Calculated properties

| Crystal | Symmetry | System | expt. | Method | Result |
|---|---|---|---|---|---|
| orthorhombic SrLaCuSe2S | Cmcm | - | - | r²SCAN+rVV10 | hole effective mass along [100] 1.1 mₑ; hole effective mass along b 1.4 mₑ; hole effective mass along c 3.0 mₑ |
| orthorhombic WFeCo intermetallic | Imma | - | - | r2SCAN | Im ε_inter at ħω = 3 eV 23; Im ε_inter at ħω = 5 eV 11 |
| trigonal TlFeF6 (thallium iron fluoride) | P-31c | - | - | r²SCAN+U | number of electrons in occupied 2p states per F atom 5.6; normalized first moment of the occupied F 2p projected density of states about the VBM -2.11 eV |
| tetragonal ordered Mg1.5Zn0.5Cu | P4/mmm | - | - | r2SCAN | number of electrons in occupied 3d states per Cu atom 9.9; centroid of the occupied Cu 3d PDOS (EF = 0) -3.23 eV; number of electrons in occupied 3d states per Zn atom 10; centroid of the occupied Zn 3d PDOS (EF = 0) -7.73 eV |
| CaPd3Al5 | Cmcm | - | - | r2SCAN | DOS(EF) 0.33 per eV per atom |
| monoclinic AgAlTeSe | Cc | - | - | GW (G0W0 from r²SCAN) | computed smallest direct band-gap energy Eg,dir 2.40 eV; QP weight at the VBM 0.78; quasiparticle renormalization factor Z at the CBM 0.80; computed band gap including spin-orbit coupling 2.32 eV; computed SOC-corrected minimum direct gap 2.32 eV |
| orthorhombic Ru2ZnSi (ruthenium zinc silicide) | Cmcm | - | - | r2SCAN | C_abs/V of a small sphere in water (400–700 nm) 18 μm²/μm³; C_abs/V of a small sphere in water (700–1350 nm) 6.9 μm²/μm³ |
| cubic HfNi4Zn intermetallic | F-43m | - | - | r2SCAN | electric field gradient Vzz at Hf 0.00 ×10²¹ V/m²; electric field gradient Vzz at Ni -4.36 ×10²¹ V/m²; asymmetry parameter η of the Ni EFG tensor 0.00; absolute value of the nuclear quadrupole coupling constant of nickel 17.1 MHz; position of the highest-frequency peak in the nickel NQR spectrum 8.54 MHz; electric field gradient Vzz at Zn 0.00 ×10²¹ V/m² |
| Rh2AuIn | Fm-3m | 197Au Mössbauer spectrum | - | r2SCAN | quadrupole splitting ΔEQ of Au 0.00 mm/s |
| triclinic C18H22N4O8 | P-1 | - | - | r²SCAN+rVV10 shifted to the HSE06 gap | absorption threshold for vertical transitions at α = 1 μm⁻¹ 2.98 eV; computed absorption threshold measured from the band-gap energy 0.21 eV; absorption threshold for vertical transitions at α = 10 μm⁻¹ 3.47 eV; optical absorption coefficient for vertical transitions at a wavelength of 589 nm 0.00 per μm; ideal PCE at 0.5 μm absorber thickness (direct transitions only) 4.4 % |
| Eu2AsI | R-3m | - | - | r²SCAN+rVV10 | mean Bader charge on europium atoms 1.36 e; mean Bader charge on arsenic atoms -1.87 e; mean Bader charge on iodine atoms -0.85 e |
| monoclinic Rb2GaAs2 (rubidium gallium arsenide) | P21/c | - | volume = 34.19 Å³/atom (diffraction) | r²SCAN+rVV10 | volume per atom 34 Å³/atom |